We ran PBEsol on AlGa$_{3}$SbP$_{2}$N (Pmm2) and found that its density of states within about 0.4 eV of the Fermi energy is 0.119 states/eV per atom, its VRH shear modulus G is 43.42 GPa, its VRH Young's modulus is 110.9 GPa, its highest zone-center phonon frequency of the computed cell is 516.3 cm-1, its energy of mixing ΔE$_{mix}$ (reference states: Ga$_{3}$AlSb$_{3}$N and Ga$_{3}$AlP$_{3}$N, both in space group Pmm2) is 5.481 meV/atom and its Poisson's ratio from the Hill-averaged bulk and shear moduli is 0.277. We ran r2SCAN on MnPd2In (Fm-3m) (+1.5% biaxial strain in the (001) plane) and found that its magnetic moment is 1.1 μB per atom. We ran r2SCAN+SOC on ScCoIr2B2 (Cccm) and found that its V/N is 12 Å³ per atom. We ran r2SCAN on AgZr$_{2}$Sc$_{2}$ (I4/mmm) and found that its density of states within about 0.2 eV of the Fermi energy is 1.207 states/eV per atom, its isotropically averaged Drude plasma energy is 3.632 eV, its ab-plane unscreened plasma frequency is 3.882 eV, its c-axis Drude plasma frequency is 3.072 eV, its directionally averaged resistivity–mean free path product is 11.77 10⁻¹⁶ Ω m² and its in-plane ρ$_{0}$ × λ (⊥ c) is 10.53 10⁻¹⁶ Ω m². We ran PET-OMat-S (machine-learned potential) on Ga2S2Se (Cc) (-3% biaxial strain in the (001) plane, other dimensions held) (remark: without LO-TO splitting) and found that its maximum zone-center phonon frequency (no LO-TO splitting) is 383 cm-1. We ran LDA on MnCd$_{2}$Te$_{3}$ (P6$_{3}$mc) (remark: not the ground state; doubtful: it includes the strain energy of another functional's geometry) and found that its ΔE$_{f}$ is -0.1 eV atom⁻¹. We ran HSEsol on RhTi$_{3}$ (Fm-3m) (remark: not the ground state) and found that its incompressibility is 165 GPa. When AuK$_{3}$I$_{2}$ (I4/mmm) is calculated with HISS+SOC, the calculated E$_{g}$ is 3.4 eV. When Mg3SiO (Pm-3m) is calculated with r2SCAN, the density ρ is 2.652 g/cm3, the ⟨d$_{NN}$⟩ is 2.265 Å, the lattice parameter a is 4.184 Å and the mean distance d$_{avg}$ of the 12 nearest atoms from the Si site is 2.959 Å. When AuPt$_{2}$Hf (I4/mmm) (+0.5% equibiaxial strain in (001)) is calculated with HSE06, the min. optical phonon freq. at Γ (imag. as negative) is 110.3 cm-1. When NiIrSrP$_{2}$ (I-4m2) is calculated with LDA, the calculated E$_{g}$ is 0.0 eV. When TaN$_{2}$F$_{4}$ (P-1) (uniaxial strain ∥ [001]: -1.5%) is calculated with rVV10 (remark: doubtful: a label or description may not fit the structure that was computed), the strain energy is -0.020 meV/atom and the σ (uniaxial, tension positive) is -0.186 GPa. We ran PBEsol on WRu5 (P-62m) and found that its V/N is 14 Å³ per atom. We ran LDA on RbBrF$_{2}$ (P6$_{3}$/mmc) and found that its ΔE$_{f}$ is -2.0 eV atom⁻¹. We ran PBEsol on Zn$_{2}$HgCdTe$_{4}$ (P3m1) (remark: without LO-TO splitting) and found that its maximum zone-center phonon frequency (no LO-TO splitting) is 183 cm-1. When SnIn$_{2}$Au (I-4m2) is calculated with PBEsol (remark: doubtful: the cell is unstable against strain in DFT), the c$_{11}$ is 55.42 GPa, the c$_{12}$ is 78.59 GPa, the c$_{13}$ is 64.00 GPa, the c$_{33}$ is 66.42 GPa and the c$_{44}$ is 4.42 GPa. We ran PBEsol on PdV (P4/mmm) and found that its Debye temperature from elastic constants is 462.4 K. We ran rev-vdW-DF2 on SbH (antimony monohydride) (Ama2) and found that its V/N is 21 Å³ per atom. We ran PBEsol on Cd$_{3}$ZnS$_{2}$Te$_{2}$ (Fmm2) and found that its V/N is 28 Å³ per atom. We ran r2SCAN on InZrHf (P4/nmm) (-1.2% equibiaxial strain in (110)) and found that its min. optical phonon freq. at Γ (imag. as negative) is 73.33 cm-1. When ZnGe (Cm) is calculated with r2SCAN, the V/N is 20 Å³ per atom. We ran r2SCAN+D3(BJ)-ATM on GaZnTiAl (Pmmm) and found that its density of states within about 0.2 eV of the Fermi energy is 0.272 states/eV per atom and its avg. Fermi velocity v$_{F}$ is 6.893 10⁵ m/s. We ran HLE17 on BeMgSe2 (I-42d) and found that its average electron effective mass is 0.25 m_e. We ran r2SCAN on CdZnBe$_{2}$Se$_{4}$ (I-4) and found that its ΔE$_{f}$ is -0.8 eV atom⁻¹. We ran PBEsol on RhNb$_{4}$ (R-3m) and found that its density of states within about 0.2 eV of the Fermi energy is 0.854 states/eV per atom, its VRH shear modulus G is 73.62 GPa, its VRH Young's modulus is 197.4 GPa, its c$_{11}$ is 296.6 GPa, its c$_{12}$ is 157.1 GPa and its c$_{13}$ is 162.1 GPa. We ran PBEsol on HgMg$_{2}$N$_{2}$ (C2/m) and found that its incompressibility is 75 GPa. When Mg3HgS4 (P-43m) (at 3 GPa) is calculated with r2SCAN, the lattice parameter a is 5.633 Å, the density ρ is 3.732 g/cm3, the ⟨d$_{NN}$⟩ is 2.425 Å, the shortest bond length from Hg to its first coordination sphere is 2.533 Å, the d$_{max}$ from Hg to its first coordination shell is 2.533 Å and the (V − V$_{0}$)/V$_{0}$ is -4.427 %. We ran B3PW91 on In3Al2PAs4 (R3m) and found that its calculated E$_{g}$ is 1.6 eV. Measurements on V2O5 (beta, monoclinic high-pressure polymorph, P21/m) find a = 7.114 Å (powder, crystal structure data from earlier work, on the paper's own axes). Measurements on unstrained V2O5 (orthorhombic, Pmmn) find a density of 3.35 g/cm³. When β-V2O5 (P21/m) (-1.2% biaxial strain in the (001) plane) is calculated with r2SCAN+D3(BJ), the lattice parameter a is 6.192 Å, the cell parameter along the b axis is 3.492 Å, the c-axis lattice parameter is 7.199 Å, the density ρ is 3.880 g/cm3, the ⟨d$_{NN}$⟩ is 1.683 Å and the shortest bond length from O to its first coordination sphere is 1.559 Å. We ran PBEsol on La6TeS12 (R-3) (remark: without LO-TO splitting) and found that its maximum zone-center phonon frequency (no LO-TO splitting) is 295 cm-1. When ZrNi2Si2 (I4/mmm) (-0.75% uniaxial strain along [001]) is calculated with PBEsol+DMFT, the largest paramagnetic-state d-shell local moment at long times is 0.052 Bohr magnetons, the instantaneous d-shell moment (maximum over sites) is 0.965 Bohr magnetons and the quasi-particle mass in units of the bare band mass is 1.139. We ran r2SCAN on Zr2Ni2Sn (Cmmm) (+1.5% biaxial strain in the (010) plane, other dimensions held) (remark: without LO-TO splitting) and found that its maximum zone-center phonon frequency (no LO-TO splitting) is 239 cm-1.